Hf2VS6 (space group R-3) | rev-vdW-DF2 (remark: doubtful) | density of states within about 0.2 eV of the Fermi level: 0.501 states/eV per atom
cubic barium hafnium lead oxide BaHfPb₂O₆ (space group F4̄3m) | AM05 | volume: 14.8 Å³ per atom
tetragonal Ir-Rh-Sn compound IrRhSn₄ (space group P4/mmm) | SCAN | density of states within about 0.2 eV of the Fermi level: 0.362 states/eV per atom
rhombohedral cadmium gadolinium oxide CdGd₃O (space group R3̄m) | HSE06 | density of states within about 0.4 eV of the Fermi level: 0.484 states/eV per atom | largest spin moment on one atom: 7.092 μB
ZrCo2Ge3 (space group I4/mmm), -1% biaxial strain in the (001) plane | r²SCAN | strain normal to the (001) plane: 0.736 %
orthorhombic C₆H₂Cl₂N₂O (space group P2₁2₁2₁), keeping the C₆H₂Br₂N₂O lattice | r2SCAN+D3(BJ) (remark: doubtful) | hole mass (harmonic mean over directions): 8.263 m_e
orthorhombic scandium hafnium gold silicide ScHfAu₄Si₂ (space group Amm2) | optB88-vdW | density of states within about 0.2 eV of the Fermi level: 0.308 states/eV per atom
monoclinic W-Cu-Ru compound WCuRu₃ (space group Cm) | r²SCAN | volume: 13.7 Å³ per atom
hexagonal calcium arsenide CaAs (space group P6̄2m), ε_[0001] = -0.5%, uniaxial | MACE-MPA-0 (machine-learned potential) | volume: 26.4 Å³ per atom [observed: unstrained CaAs (P-62m): volume 26.39 Å³/atom (diffraction)]
C6H12N3OP (space group R3m), at 4 GPa | HSE12s | calculated band gap: 5.65 eV
WNbSi4C6 (space group P3m1) | vdW-DF2 | calculated band gap: 0.00 eV
tetragonal AgAlSiTe₄ (space group I4̄), ε_[001] = +2.4%, uniaxial | r²SCAN | mean electron effective mass: 0.51 electron masses
cubic yttrium lutetium gallium oxide Y₆LuGaO (space group F4̄3m) | HSE06 | density of states within about 0.2 eV of the Fermi level: 0.387 states/eV per atom
orthorhombic Ta-Fe-Co compound Ta₂FeCo₂ (space group Immm) | PBEsol+DMFT | calculated band gap: 0.00 eV
CsCl-type CoSi (space group Pm3̄m), ε_[111] = +0.5%, uniaxial | PBEsol | net magnetic moment: 0.24 μB per atom
Ru4Pd4Ni (space group I4/mmm) | PBEsol | volume: 13.6 Å³ per atom
trigonal lithium hafnium fluoride Li₂HfF₆ (space group P3̄1m), pressure: 9 GPa | r²SCAN | static dielectric constant: 8.0
hexagonal iron lead telluride Fe₃PbTe₂ (space group P6₃/mmc) | HSE03 | largest spin moment on one atom: 3.272 μB
Y3Co3Sn (space group Cmcm) | HSE06 (remark: doubtful: the cell isn't fully relaxed) | formation energy: -0.35 eV per atom
Ga4Al3NP6 (space group R3m) | EV93 | mean electron effective mass: 0.27 electron masses
triclinic Li₂HPS₄ (space group P1) | HSE06 | volume: 19.1 Å³ per atom
tetragonal BaCa₂NP (space group P4/mmm), pressure: 1.5 GPa | HSE06 | calculated smallest direct gap: 0.481 eV
orthorhombic Au₂SiSe₂S (space group Cmc2₁) | PBEsol | volume: 25.2 Å³ per atom
triclinic lutetium copper oxide Lu₃CuO₆ (space group P1̄), uniaxial [010] strain of +3%, laterally clamped | PBEsol | energy relative to the unstrained cell: 11.03 meV/atom | uniaxial stress, positive in tension: 9.982 GPa